Ti2V2CN (C2/m) was studied in r2SCAN, where its calculated band gap equals 0.00 eV.

When unstrained Zn3In2S6 (P3m1) is measured, the band gap is 2.8 eV (optical absorption). Within HSE06, Zn3In2S6 (P3m1) (+2.25% uniaxial strain along [1-100], other dimensions held) is found to have a calculated band gap of 0.75 eV.

Within HSE06, ordered PbZr0.5Ti0.5O3 (P4/mmm) (at 6 GPa) is found to have a calculated band gap of 2.82 eV.

Within r2SCAN, Hg4TeSe3 (P-43m) is found to have a calculated band gap of 0.00 eV.

GeBiInSe4 (I-4m2) (at 2 GPa) was studied in PBE, where its calculated band gap equals 0.00 eV.

BiNbAs2Cl2 (P-6m2) was studied in optB88-vdW, where its calculated band gap equals 0.00 eV.

Within GFN1-xTB (tight binding), ordered Sn0.125Si0.875 (P-4m2) (remark: doubtful: the gap is so narrow that the bands may be crossed or inverted) is found to have a calculated band gap of 0.13 eV.

LaCeCu2Sn2 (P-3m1) (+3% biaxial strain in the (11-20) plane, other dimensions held) was studied in PBE, where its calculated band gap equals 0.00 eV.

Within PBEsol, Ge2ZrTiO6 (P4/mmm) (at 6 GPa) is found to have a calculated band gap of 1.21 eV.

Within WC, LiBeAs (P4/nmm) (+1% uniaxial strain along [100]) is found to have a calculated band gap of 1.00 eV.

Experiment gives ScYO3 (phase not stated) a band gap of 5.8 eV (film, co-sputtered on Ge). Within PBEsol, ScYO3 (P3m1) is found to have a calculated band gap of 3.62 eV.

Measurements on ZrS2 (1T octahedral layered, P-3m1) find a band gap of 1.68 eV. Within PBE+D3(BJ), ZrS2 (Fm-3m) is found to have a calculated band gap of 0.00 eV.

In experiments on YTaO4 (phase not stated), the optical gap is 5.1 eV (absorbance spectrum). Within r2SCAN0, YTaO4 (P-4m2) is found to have a calculated band gap of 5.00 eV.

A sheet of Nb2Se2STe (-1% uniaxial strain in its plane, at right angles to a shortest lattice vector) was studied in PBE, where its calculated band gap equals 0.00 eV.

Experimentally, unstrained MgCl2 (R-3m) has a band gap of 9.2 eV. Within PBEsol, beta-MgCl2 (P-3m1) (+1% biaxial strain in the (0001) plane) is found to have a calculated band gap of 5.25 eV.

In experiments on Mg0.5Zn0.5O (alloy), the band gap is 4.5 eV (film). Within HSE06@PBE, ordered Mg0.5Zn0.5O (P3m1) (-2.25% biaxial strain in the (0001) plane, other dimensions held) is found to have a calculated band gap of 3.72 eV.

MgCdZnS3 (P3m1) was studied in r2SCAN, where its calculated band gap equals 2.26 eV.

Within PBEsol, ordered Mg0.75Cd0.25S (P-6m2) (on the lattice of Mg3ZnS4) is found to have a calculated band gap of 1.99 eV.

Hf2NbTi2C5 (Imm2) (+1% biaxial strain in the (001) plane) was studied in r2SCAN, where its calculated band gap equals 0.00 eV.

Experiment gives unstrained InP (zinc blende, F-43m) a band gap of 1.34 eV (300 K). Within PBEsol, zinc-blende InP (F-43m) (-0.5% uniaxial strain along [110]) is found to have a calculated band gap of 0.55 eV.

LuAlO3 (R3m) was studied in HSE06, where its calculated band gap equals 5.55 eV.

Within PBEsol, GeSc2SeTe3 (Imm2) (+1.6% uniaxial strain along [010]) is found to have a calculated band gap of 0.15 eV.

Within HSEsol, ordered In0.75Ga0.25Se0.75S0.25 (P3m1) (-1.5% biaxial strain in the (0001) plane) is found to have a calculated band gap of 1.40 eV.

Within HSE06, Sr2TiN2I2 (I4/mmm) (at 10 GPa) is found to have a calculated band gap of 1.15 eV.